At the r²SCAN level, NiAs-type CrSe (P63/mmc) (remark: not the ground state) shows a magnetic moment of 2.00 μB per atom.

According to r2SCAN+rVV10, Sr₂Mn₂OTe₂F₂ (I4/mmm, tetragonal) (cell parameters taken from Sr₂Mn₂OSe₂F₂) has a magnetic moment of 0.00 μB per atom.

At the r2SCAN+rVV10 level, MnO (Cmc2₁, orthorhombic) ((001)-plane biaxial strain: -3%) shows a magnetic moment of 0.00 μB per atom.

At the vdW-DF-cx level, CaCoOS (Cmc2₁, orthorhombic) (+3% [010]/[100] shear strain) shows a magnetic moment of 0.00 μB per atom.

At the PBEsol level, TaNbCo₄Al₆ (I4/mmm, tetragonal) (cell parameters taken from TaNbRh₄Al₆) shows a magnetic moment of 0.05 μB per atom.

At the rVV10 level, AuO2F6 (P-1) (at 1 GPa) shows a magnetic moment of 0.11 μB per atom.

According to SOGGA, MgNiO₂ (P4/mmm, tetragonal) has a magnetic moment of 0.02 μB per atom.

At the OFR2 level, ScV₃O₆ (R3, rhombohedral) shows a magnetic moment of 0.60 μB per atom.

At the r²SCAN level, CaRuO₄ (I4₁/a, tetragonal) ((001)-plane biaxial strain: +1%) shows a magnetic moment of 0.00 μB per atom.

At the GAM level, ScRhNi₂ (P4/mmm, tetragonal) shows a magnetic moment of 0.27 μB per atom.

At the HSE06 level, Fe₃PtB₂ (Fmm2, orthorhombic) shows a magnetic moment of 1.43 μB per atom.

At the mBEEF level, VCrIr₃Ni₃ (P6̄m2, hexagonal) shows a magnetic moment of 0.43 μB per atom.

According to HSE06, CoC₂N₂S₂ (C2/m, monoclinic) (at 2 GPa) has a magnetic moment of 0.43 μB per atom.

According to v2-sregTM, L12 CrPt3 (Pm-3m) (+2.25% biaxial strain in the (110) plane) has a magnetic moment of 0.70 μB per atom. As measured, unstrained Cr0.25Pt0.75 (Pm-3m) has a saturation moment per atom of 0.63 μB (spontaneous magnetization).

According to AM05, V₂Fe₃Al (P4/mmm, tetragonal) has a magnetic moment of 0.13 μB per atom.

At the r²SCAN level, CoFeO3 (R3c) (on the lattice of TiFeO3) shows a magnetic moment of 0.40 μB per atom.

According to TASK, Zr₂FeZn (P4/mmm, tetragonal) has a magnetic moment of 0.12 μB per atom.

At the r²SCAN level, MgMn₂Hg₂Te₅ (Imm2, orthorhombic) (cell parameters taken from MgCd₂Hg₂Te₅) shows a magnetic moment of 1.00 μB per atom.

According to mBEEF, Ti₂AuAg₃ (P4mm, tetragonal) has a magnetic moment of 0.24 μB per atom.

At the BLYP level, Ag₂NiSn (P4/mmm, tetragonal) (cell parameters taken from Cu₂NiSn) shows a magnetic moment of 0.00 μB per atom.

According to BEEF-vdW, Ti₃NbCu₂ (P4/mmm, tetragonal) (cell parameters taken from Ti₃NbPd₂) has a magnetic moment of 0.23 μB per atom.

According to r²SCAN, Hf₂TiAl (Fm3̄m, cubic) has a magnetic moment of 0.61 μB per atom.

At the HSEsol level, FeCoB (Ima2, orthorhombic) shows a magnetic moment of 1.51 μB per atom.

At the optB86b-vdW+U level, Ba₂VO₄ (I4/mmm, tetragonal) ((100)-plane biaxial strain: +1%) shows a magnetic moment of 0.14 μB per atom.

According to HSE06, Ba2V2Se2OF2 (I4/mmm) (+0.75% uniaxial strain along [100]) (remark: not the ground state) has a magnetic moment of 0.67 μB per atom.

According to WC, TiAgCu (I4mm, tetragonal) (cell parameters taken from ZrAgCu) has a magnetic moment of 0.17 μB per atom.

At the r²SCAN level, Fe3Ge (Pm-3m) (+0.8% biaxial strain in the (001) plane) shows a magnetic moment of 1.97 μB per atom. Measurements on unstrained Fe3Ge (cubic L1_2 (ε1), Pm-3m) find a saturation moment per atom of 1.65 μB (0 K).

According to HSE06, TiRuAl₂ (Fm3̄m, cubic) has a magnetic moment of 0.09 μB per atom.

According to HSE03, Nd₂AuZnSi₂ (P6̄m2, hexagonal) (at 4 GPa) (remark: doubtful: the run may have ended in a false, metastable or unconverged electronic or spin state) has a magnetic moment of 1.22 μB per atom.

According to rVV10, CuSiO3 (Pmma) (+1.5% uniaxial strain along [010]) (remark: not the ground state) has a magnetic moment of 0.20 μB per atom.

According to LAK, Ag2Rh3Zn (P4/mmm) has a magnetic moment of 0.35 μB per atom.

At the PBEsol level, CrPdFeNi₃ (R3m, rhombohedral) (remark: not the ground state) shows a magnetic moment of 1.17 μB per atom.